Calculated properties

When Ba (space group Cmcm) is calculated with PET-OMAD-S (machine-learned potential), the lowest optical phonon at the zone centre (negative if imaginary) is 36.10 cm⁻¹. When CaWSe4 (space group I41/a) is calculated with r²SCAN, the lowest optical phonon at the zone centre (negative if imaginary) is 23.06 cm⁻¹. We ran r²SCAN on RbK3Na4S4 (space group I4mm) (+1.8% shear strain between [100] and [001]) (remark: without LO-TO splitting) and found that its highest zone-center phonon frequency is 244 cm⁻¹. We ran r²SCAN+rVV10 on HfWS2Se2 (space group C2/m) and found that its formation energy is -1.03 eV per atom. We ran N12 on double perovskite Cs2NaLuBr6 and found that its Poisson's ratio (Hill average) is 0.266, its longitudinal speed of sound in a polycrystal is 2.483 km/s, its transverse speed of sound in a polycrystal is 1.403 km/s and its elastic Debye temperature is 140.9 K. When ordered In0.5Al0.5P (space group P-4m2) (+1.5% biaxial strain in the (110) plane) is calculated with r²SCAN, the energy relative to the unstrained cell is 3.550 meV/atom and the mean in-plane stress, positive in tension is 1.642 GPa. When MoTe2 (space group P-6m2) (+1% biaxial strain in the (0001) plane) is calculated with r²SCAN+rVV10, the energy relative to the unstrained cell is 2.253 meV/atom and the mean in-plane stress, positive in tension is 1.365 GPa. We ran r²SCAN on tetragonal perovskite SnTiO3 and found that its lattice constant a is 3.812 Å, its lattice constant c is 4.548 Å, its density is 5.391 g/cm³, its mean distance to the nearest neighbour is 1.954 Å and its mean distance from Sn to its 8 nearest neighbours is 2.593 Å. When BaCuPF (space group P4/nmm) is calculated with PBEsol, the formation energy is -1.81 eV per atom. When cooperite (PtS) (-1% uniaxial strain along [100]) is calculated with BEEF-vdW, the theoretical smallest direct gap is 0.263 eV. In experiments on unstrained PtS (P42/mmc), the optical gap is 1.4 eV (at an unstated temperature, by diffuse reflectance). When Ta4NiCo (space group I422) is calculated with PBEsol, the lowest optical phonon at the zone centre (negative if imaginary) is 72.32 cm⁻¹. We ran LDA on Y3PSe2 (space group P-3m1) (on the lattice of Y3PS2) and found that its density of states within about 0.2 eV of the Fermi level is 0.386 states/eV per atom. We ran TM on YAu2Ge2 (space group I4/mmm) (at 6 GPa) and found that its density of states within about 0.2 eV of the Fermi level is 0.219 states/eV per atom. We ran SevenNet-0 (machine-learned potential) on NbRu3Co2 (space group P-6m2) and found that its volume is 13.9 Å³ per atom. When MgHgSn2As4 (space group I-4) is calculated with PET-OMat-S (machine-learned potential), the formation energy is -0.15 eV per atom. We ran r²SCAN on corundum V2O3 (+2% biaxial strain in the (11-20) plane, other dimensions held) (remark: doubtful) and found that its energy relative to the unstrained cell is 11.99 meV/atom and its mean in-plane stress, positive in tension is 9.363 GPa.